Q: What does PBE give for PbGeO3 in Cm (+1% uniaxial strain along [100]) (remark: doubtful: it relaxed to a cell whose proportions differ from the given one's by over 8%)?
A: The E_strain is 0.115 meV atom⁻¹ and the uniaxial stress σ (positive in tension) is 0.209 GPa.

Q: What does PBEsol give for MnP-type FeAs in Pnma (-1.6% biaxial strain in the (001) plane)?
A: The maximum site-projected spin moment is 0.833 Bohr magnetons and the mean biaxial stress (tension positive) is -5.242 GPa.
In experiments on unstrained FeAs (orthorhombic MnP-type, Pnma), the ordered moment is 0.5 μB (powder, for Fe, 12 K, neutron diffraction).

Q: What does vdW-DF-cx give for Mn₄SeTe₃ in Pmm2, #25?
A: The magnetization M is 0.0 μ_B/atom.

Q: What does PBE give for Ga₄PBi₂Sb in I4̄2m, #121 (pressure: 2 GPa)?
A: The calculated VBM–CBM gap is 0.0 eV.

Task: estimate the PBEsol result for GeSi₂N₄ in P2₁/m, #11.
Answer: shortest Si–neighbor distance in the first coordination shell 1.736 Å and first-shell Si bond distance (max.) 1.758 Å

Q: What does LDA give for Ba2NbTiO6 in P4/mmm (+1% biaxial strain in the (110) plane)?
A: The N(E) within ~0.2 eV of E_F is 0.192 states/eV per atom, the E_strain is 3.050 meV atom⁻¹ and the mean biaxial stress (tension positive) is 3.666 GPa.

Task: estimate the RPBE result for Li₂Be₂GeS in P4mm, #99 (remark: doubtful: it includes the strain energy of another functional's geometry).
Answer: formation energy per atom -0.4 eV/atom

Q: What does HSE06@PBE give for In3GaP4 in P-43m (-2.4% biaxial strain in the (111) plane)?
A: The calculated VBM–CBM gap is 1.4 eV.
In experiments on In0.75Ga0.25P (P63mc), the band gap is 1.6 eV (nanostructure, 10 K, photoluminescence assigned to band-to-band emission).

Q: What does HSE06 give for TiSnS₃Se in P3m1, #156 (biaxially strained by +2.4% in the (0001) plane) (remark: doubtful: the step to a band edge, which was taken from another method's bands, may not hold here)?
A: The calculated VBM–CBM gap is 0.8 eV.

Q: What does PBE give for Ge₁₁Sn in Cm, #8?
A: The mean atomic volume is 25 Å³ per atom.

Q: What does PBE+D3 give for In2GaP3 in Imm2 (+1.5% uniaxial strain along [100])?
A: The electron effective mass m* is 0.06 m0.

Q: What does PBEsol give for Sn₇Si₉ in P3m1, #156 (remark: doubtful: it includes the strain energy of another functional's geometry)?
A: The formation energy per atom is 0.2 eV/atom.

Q: What does HSE06 give for TlGaAl2Sb4 in P-4m2?
A: The calculated VBM–CBM gap is 0.4 eV.

Task: estimate the SevenNet-l3i5 (machine-learned potential) result for layered perovskite Sr₂MoO₄ in I4/mmm, #139 (biaxially strained by -1.6% in the (100) plane).
Answer: mean atomic volume 15 Å³ per atom

Q: What does PBE give for Cu₂NiTe₃ in P6̄m2, #187?
A: The formation energy per atom is 0.0 eV/atom.

Q: What does PBE give for a two-dimensional crystal of BiTaSe₄ (-1% in-plane uniaxial strain perpendicular to the shortest lattice vector)?
A: The vacuum work function is 5.5 eV.

Q: What does revPBE give for a two-dimensional crystal of InSbTe₃ (biaxial strain ε_∥ = +1.6%)?
A: The calculated E_g (direct) is 1.059 eV.

Task: estimate the SevenNet-l3i5 (machine-learned potential) result for Ba₃Si₂ in P4₃2₁2, #96.
Answer: bulk modulus 26 GPa

Q: What does PBE give for NdRuO₃ in Pm3̄m, #221 (constrained to the NdCoO₃ lattice)?
A: The mean distance to the closest neighbouring atom is 2.052 Å and the ⟨d⟩ from the Ru site to its 6 NNs is 1.895 Å.

Q: What does rev-vdW-DF2 give for Pb4SnSe4Te in R3m?
A: The ρ is 7.718 g/cc, the mean distance to the closest neighbouring atom is 3.082 Å, the a-axis length is 4.391 Å, the length of lattice vector c is 53.77 Å and the ⟨d⟩ from the Pb site to its 3 NNs is 3.087 Å.

Task: estimate the HSE06 result for chalcopyrite MgSiN2 in I-42d (-1.6% uniaxial strain along [001]).
Answer: calculated VBM–CBM gap 4.8 eV
In the lab, unstrained MgSiN2 (wurtzite-type superstructure, orthorhombic, Pna21) shows a band gap of 5.6 eV (powder, X-ray absorption and emission spectroscopy).

Task: estimate the LDA result for arsenopyrite (FeAsS) (biaxially strained by -4.5% in the (100) plane) (remark: doubtful).
Answer: mean atomic volume 13 Å³ per atom
In the lab, unstrained FeAsS (P21/c) shows a volume of 14.62 Å³/atom (diffraction).

Q: What does r²SCAN give for LaPdGa₂ in Cmmm, #65 (pressure: 9 GPa)?
A: The N(E) within ~0.2 eV of E_F is 0.547 states/eV per atom.

Task: estimate the PBE result for Mg₅ZnTe₆ in P31m, #157 (constrained to the ZnCd₅Te₆ lattice).
Answer: directional harmonic mean hole mass ⟨1/m_h*⟩⁻¹ 0.405 m0